Formula & Space group & Case & Theory & Remark & Result & measured \\
\hline
ZrRhAl2 & #123 & - & GGA-PBEsol & - & average volume per atom 16 A^3/atom & - \\
LaPt3 & #221 & - & rSCAN & - & average volume per atom 19 A^3/atom & volume 16.91 Å³/atom (diffraction) \\
ScAgF4 & #123 & - & SevenNet-0 (machine-learned potential) & - & average volume per atom 13 A^3/atom & - \\
RuSi & #14 & - & HSE & - & calculated bandgap energy 0.0 eV & RuSi (P213): band gap 0.31 eV (activated resistivity) \\
RuN2 & #58 & at 3 gigapascals & PET-OMAD-S (machine-learned potential) & - & wavenumber of the lowest-lying optical phonon at the Brillouin zone centre (negative if imaginary) 170.1 cm⁻¹ & - \\
CuAl2-type FeSn2 & - & - & PBEsol+DMFT & not the ground state & largest long-lived d-shell local moment in the paramagnetic state 1.438 μ_B; largest instantaneous d-shell moment m_inst 2.147 μ_B; quasiparticle mass renormalization 3.919 & - \\
AgTlGeCl6 & #149 & - & HSE & - & calculated bandgap energy 2.8 eV & - \\
KHgBiBr3Cl3 & #1 & - & SOGGA & - & average high-frequency dielectric constant 3.618; static refractive index n(0) averaged over directions 1.902 & - \\